Computed values

1. Zn2CuCsSe3 (P222_1): HSE volume per atom 26.1 Å3/atom
2. TiHg2KF6 (P-1): r2SCAN+U formation energy per atom -2.72 eV per atom
3. SrCa2MoO6 (P21/c): r²SCAN calculated electronic band gap 2.69 eV
4. NaBC5 (Pm): r²SCAN mass density 2.02 g/cm^3
5. Al2ScLuO6 (Pmc2_1): GGA-PBE mass density 6.21 g/cm^3, E_hull (compound itself excluded from the hull) 45 meV atom⁻¹, atomisation energy per atom 6.62 eV per atom
6. IrCaBa2O6 (Fm-3m): r²SCAN volume per atom 14.7 Å3/atom [lab value: volume 14.63 Å³/atom (298 K, diffraction)]
7. GaCoLuGe (Cmcm): r²SCAN mass density 9.21 g/cm^3, E_hull (compound itself excluded from the hull) 100 meV atom⁻¹, atomisation energy per atom 4.40 eV per atom, D(EF) 0.66 per eV per atom
8. CaCs2F4 (I4/mmm): r2SCAN0 volume per atom 21.2 Å3/atom
9. Al2Si3O10H2 (P1): r2SCAN+D4 formation energy per atom -2.76 eV per atom
10. LuHfNbO6 (P312): r²SCAN calculated direct gap Eg^dir 3.07 eV
11. (PH4)(PO2F2) (Cmme): r2SCAN+rVV10 mass density 2.19 g/cm^3, atomisation energy per atom 3.73 eV per atom
12. CrMn2O6 (P4_2/mnm): r2SCAN+rVV10 net spin moment 0.00 Bohr magnetons per atom
13. WFeHg2O6 (P-1): r2SCAN+U formation energy per atom -1.41 eV per atom
14. Th2Ca2Ba5O11 (I4/mmm): HSE calculated direct gap Eg^dir 3.04 eV
15. SrCl3 (R-3m): GGA-PBE volume per atom 25.1 Å3/atom
16. ScYLi3Si3 (P4/nmm): GGA-PBE volume per atom 17.8 Å3/atom
17. RbOsF6 (R-3): r²SCAN largest atomic magnetic moment 1.42 Bohr magnetons, magnetic polarization J 0.00 T, energy gain of the FM state over the most stable alternative spin configuration -1 meV per magnetic atom
18. CaAuAs (P63/mmc): r2SCAN+rVV10 mass density 7.86 g/cm^3, E_hull (compound itself excluded from the hull) -115 meV atom⁻¹, atomisation energy per atom 4.01 eV per atom, D(EF) 0.03 per eV per atom
19. β-TcCl3: GGA-PBEsol energy width W of the d bands nearest the Fermi level 4.77 eV, largest hopping integral in the frontier d bands 1.421 eV, on-site energy spread within the frontier d manifold 2.31 eV
20. Fe3LiK2Se4 (C2/c): r²SCAN volume per atom 22.3 Å3/atom
21. Cu2Tl2SiSe4 (C2): HSE calculated direct gap Eg^dir 1.21 eV
22. Cu4VPCl6 (F-43m): r2SCAN+U volume per atom 23.3 Å3/atom
23. CuK2As (Cmcm): GGA-PBE net spin moment 0.00 Bohr magnetons per atom
24. Al3CdLa2 (Pmm2): r²SCAN largest atomic magnetic moment 0.21 Bohr magnetons, magnetic polarization J 0.08 T, magnitude of the spin polarization at the Fermi level 27 %, energy gain of the FM state over the most stable alternative spin configuration 6 meV per magnetic atom
25. SnLi8Si (P4/m): r²SCAN mass density 2.00 g/cm^3, E_hull (compound itself excluded from the hull) 22 meV atom⁻¹, atomisation energy per atom 2.36 eV per atom, D(EF) 0.12 per eV per atom
26. InCuPtMg (F-43m): r²SCAN shear modulus 32 GPa, Young's modulus 87 GPa
27. Ni19O21 (C2/m): r2SCAN+U formation energy per atom -1.11 eV per atom
28. Ru2SrSb2 (I4/mmm): r²SCAN volume per atom 22.7 Å3/atom
29. V2O5 (I4_1): r2SCAN+U volume per atom 23.4 Å3/atom [lab value: V2O5 (Pmmn): volume 12.80 Å³/atom (292 K, diffraction)]
30. NaTl-type ZnLi: r²SCAN formation energy per atom -0.21 eV per atom
31. cubic perovskite ZrPbO3: HSE06 with spin-orbit coupling difference between the direct and fundamental band gaps (HSE06+SOC) 0.00 eV, HSE06 band gap reduction due to spin-orbit coupling 0.38 eV
32. Ra2CsSbBr2 (P-3m1): r2SCAN+rVV10 formation energy per atom -1.79 eV per atom